Calculated properties

monoclinic NaSbO2 (sodium antimonite) (C2/c) by HSE → calculated electronic band gap 2.50 eV
ZrSe2 (R-3m), at 1 GPa by HSE06+D3(BJ) → calculated electronic band gap 0.78 eV; vs expt.: ZrSe2 (1T, P-3m1) at ambient pressure: band gap 1.1 eV
TiSi2-type RuAl2, (001) in-plane biaxial strain of -3%, no out-of-plane cell relaxation by HSE → calculated electronic band gap 0.47 eV; vs expt.: unstrained RuAl2 (Fddd): band gap 0.3 eV (polycrystal, 95% dense, Arrhenius fit of resistivity above 500 K)
LaAlTe2 (Pm), -1.2% uniaxial strain along [001] by GW (G0W0 from r2SCAN) → calculated electronic band gap 0.80 eV
sphalerite-type cadmium telluride, external pressure of 2 GPa by TASK → calculated electronic band gap 2.06 eV; vs expt.: CdTe (F-43m) at ambient pressure: band gap 1.44 eV
tetragonal Al3NP2 (P-4m2), ε_[001] = +3%, uniaxial by PBEsol+D3 (remark: doubtful: the gap is so narrow that the bands may be crossed or inverted) → calculated electronic band gap 0.12 eV
rhombohedral CsKSe (R-3m) by TPSSh → calculated electronic band gap 2.91 eV
1T-tin diselenide, under +2.25% shear between [11-20] and [0001] by rVV10 (remark: doubtful: it relaxed to a cell whose proportions differ from the given one's by over 8%) → calculated electronic band gap 0.10 eV; vs expt.: unstrained SnSe2 (CdI2 type, P-3m1): band gap 1.03 eV (single crystal, 77 K, indirect, forbidden transitions, phonon energy ignored, optical absorption edge)